At the DFT (LDA) level, a tellurium substitutional on sulfur (site 1 of 2) in monoclinic Cu2CdSiS3Se [Cm, No. 8] (on 1 of 12 sublattice sites) shows a computed widest gap near the Fermi level of 0.588 eV and a computed gap between filled and empty levels of 0.588 eV. At the HSEsol level, orthorhombic LiMnO2 [Fddd, No. 70] shows a computed widest gap near the Fermi level of 3.508 eV, a computed gap between filled and empty levels of 3.508 eV and a largest spin moment on one atom of 3.438 μB. When LiMnO2 (Pmmn) is measured, the ordered moment is 3.69 μB (for Mn, at 11 K, by neutron diffraction, on a powder). According to DFT (LDA), a gallium substitutional on silicon in wurtzite-stannite Cu2ZnSiSe4 (on 1 of 4 sublattice sites) has a computed widest gap near the Fermi level of 0.389 eV and a computed gap between filled and empty levels of 0.000 eV. Measurements on undoped Cu2ZnSiSe4 (orthorhombic, wurtzite-derived, Pmn21) find a band gap of 2.2 eV. At the rev-vdW-DF2 level, trigonal AgGaP2Se6 [P-31c, No. 163] shows a computed widest gap near the Fermi level of 0.339 eV and a computed gap between filled and empty levels of 0.339 eV. Experiment gives AgGaP2Se6 (β, trigonal) a band gap of 1.91 eV. According to HSEsol, monoclinic FeAsO4 (remark: not the ground state) has a computed widest gap near the Fermi level of 3.671 eV, a computed gap between filled and empty levels of 3.671 eV and a largest spin moment on one atom of 4.084 μB. As measured, it has an ordered moment of 4.01 μB (for Fe, 4.2 K, time-of-flight neutron powder diffraction). According to hybrid DFT (HSE06), an aluminum substitutional on thallium in tetragonal PdTl2Br2Cl4 [I4/mmm, No. 139] (on 1 of 8 sublattice sites) (remark: doubtful) has a computed widest gap near the Fermi level of 0.965 eV. According to HISS, rhombohedral Sr3Sc4O9 [R3, No. 146] has a computed widest gap near the Fermi level of 5.866 eV and a computed gap between filled and empty levels of 5.866 eV. At the hybrid DFT (HSE06) level, a silver substitutional on platinum (6-fold site) in rhombohedral RbPt2S3 [R-3m, No. 166] (on 1 of 8 sublattice sites) shows a computed widest gap near the Fermi level of 0.425 eV. At the HISS level, a neutral selenium-on-lead antisite defect (next to 4 S and 2 Se) in orthorhombic ordered PbS0.75Se0.25 [Fmm2, No. 42] (periodic cell with 32 atoms) shows a computed widest gap near the Fermi level of 0.804 eV and a computed gap between filled and empty levels of 0.804 eV. According to optB88-vdW, a cadmium substitutional on sodium in rhombohedral NaBa3BiO6 [R-3c, No. 167] (on 1 of 4 sublattice sites) has a computed widest gap near the Fermi level of 1.797 eV and a computed gap between filled and empty levels of 0.000 eV. At the HSE06+D3(BJ) level, Li substituting for Ag in AgNCO [P21/m] (1 in 8) shows a computed widest gap near the Fermi level of 4.533 eV and a computed gap between filled and empty levels of 4.533 eV. At the DFT (r2SCAN) level, triclinic CdSnPSb [P1, No. 1] shows a computed widest gap near the Fermi level of 0.243 eV and a computed gap between filled and empty levels of 0.243 eV. At the SOGGA11 level, Hg substituting for Cd in chalcopyrite CdSnP2 [I-42d] (1 in 8) shows a computed widest gap near the Fermi level of 0.339 eV and a computed gap between filled and empty levels of 0.339 eV. Experiment gives undoped CdSnP2 (chalcopyrite, I-42d) a band gap of 1.17 eV (direct, lowest interband transition A). According to hybrid DFT (HSE06), orthorhombic Ba2In2O5 has a computed widest gap near the Fermi level of 2.288 eV and a computed gap between filled and empty levels of 2.288 eV. In the lab, it shows an optical gap of 2.94 eV (at an unstated temperature, by diffuse reflectance spectroscopy, on a polycrystal). According to DFT-PBEsol, a lead substitutional on tungsten (site 2 of 2) in gamma-WO3 (on 1 of 8 sublattice sites) (remark: doubtful: the moment doesn't fit the electron count, so bands are partly filled on this k-mesh) has a computed widest gap near the Fermi level of 1.413 eV and a computed gap between filled and empty levels of 0.000 eV. As measured, undoped WO3 (P21/c) has a band gap of 2.8 eV (approximate). According to r2SCAN+rVV10, a tellurium substitutional on selenium in orthorhombic W3MoS6Se2 [Imm2, No. 44] (on 1 of 4 sublattice sites) has a computed widest gap near the Fermi level of 0.800 eV and a computed gap between filled and empty levels of 0.800 eV. At the SCAN+rVV10 level, an yttrium substitutional on calcium in CaGeO3 perovskite [Pnma, No. 62] (on 1 of 8 sublattice sites) shows a computed widest gap near the Fermi level of 2.638 eV and a computed gap between filled and empty levels of 0.000 eV. According to r2SCAN+rVV10, Mo substituting for S in GaS [R-3m] (1 in 14) has a computed widest gap near the Fermi level of 0.975 eV and a computed gap between filled and empty levels of 0.000 eV. Measurements on GaS (3-layer polytype, R-3m) find a band gap of 2.55 eV (film, room-temperature photoluminescence). At the SCAN+rVV10 level, a neutral oxygen vacancy defect (site 2 of 3) in orthorhombic ordered Sn0.75Ge0.25O2 [C222, No. 21] (periodic cell with 36 atoms) shows a computed widest gap near the Fermi level of 1.376 eV and a computed gap between filled and empty levels of 1.376 eV. According to hybrid DFT (HSE06), a gold substitutional on nickel in orthorhombic BaNiO2 [Cmcm, No. 63] (on 1 of 8 sublattice sites) has a computed widest gap near the Fermi level of 1.281 eV, a computed gap between filled and empty levels of 1.091 eV, a net spin moment of the cell of 1 μB and a largest spin moment on one atom of 0.356 μB. According to hybrid DFT (HSE06), an iron substitutional on silicon in chalcopyrite MgSiP2 (on 1 of 10 sublattice sites) has a computed widest gap near the Fermi level of 1.555 eV and a computed gap between filled and empty levels of 1.555 eV. Experimentally, undoped MgSiP2 (I-42d) has a band gap of 2.2 eV. According to B1WC, Cd9Se3Te5S [P31m] (close pair) has a computed widest gap near the Fermi level of 1.059 eV and a computed gap between filled and empty levels of 1.059 eV. According to vdW-DF-C09, a rhodium substitutional on tin in tetragonal SnS2 [I41/amd, No. 141] (on 1 of 8 sublattice sites) has a computed widest gap near the Fermi level of 0.860 eV and a computed gap between filled and empty levels of 0.000 eV. In the lab, undoped SnS2 (2H, P-3m1) shows a band gap of 2.2 eV (indirect). At the hybrid DFT (HSE06) level, Ag2In2S3Se [C2] shows a computed widest gap near the Fermi level of 1.376 eV and a computed gap between filled and empty levels of 1.376 eV. At the hybrid DFT (HSE06) level, Ga substituting for Hg (site 2 of 3) in Hg3Zn3S4Se2 [Cm] (1 in 9) shows a computed widest gap near the Fermi level of 1.135 eV and a computed gap between filled and empty levels of 0.000 eV. At the hybrid DFT (HSE06) level, a cadmium substitutional on iridium in cubic K2NaIrH6 [Fm-3m, No. 225] (on 1 of 4 sublattice sites) shows a computed widest gap near the Fermi level of 2.585 eV, a computed gap between filled and empty levels of 0.000 eV, a net spin moment of the cell of 1 μB and a largest spin moment on one atom of 0.115 μB. At the r2SCAN+D3(BJ) level, a neutral lanthanum vacancy defect in rhombohedral LaOH [R-3m, No. 166] (periodic cell with 24 atoms) shows a computed widest gap near the Fermi level of 0.959 eV and a computed gap between filled and empty levels of 0.000 eV. At the vdW-DF-C09 level, a neutral selenium-on-mercury antisite defect in trigonal HgZn2Se2Te [P3m1, No. 156] (periodic cell with 24 atoms) shows a computed widest gap near the Fermi level of 0.429 eV and a computed gap between filled and empty levels of 0.429 eV. According to DFT (LDA), monoclinic ordered Mg0.5Hg0.5Te [C2/c, No. 15] has a computed widest gap near the Fermi level of 0.818 eV and a computed gap between filled and empty levels of 0.818 eV. At the r2SCAN+D3(BJ) level, a gallium substitutional on arsenic (site 3 of 4) in monoclinic AsS2 [P21, No. 4] (on 1 of 8 sublattice sites) shows a computed widest gap near the Fermi level of 1.595 eV and a computed gap between filled and empty levels of 1.595 eV. At the DFT (LDA) level, monoclinic YSeO3F [P21/c, No. 14] shows a computed widest gap near the Fermi level of 4.344 eV and a computed gap between filled and empty levels of 4.344 eV. According to HISS+SOC, Ti substituting for Sn in Cu2HgSnTe4 [I-42m] (1 in 4) has a computed widest gap near the Fermi level of 0.859 eV and a computed gap between filled and empty levels of 0.859 eV.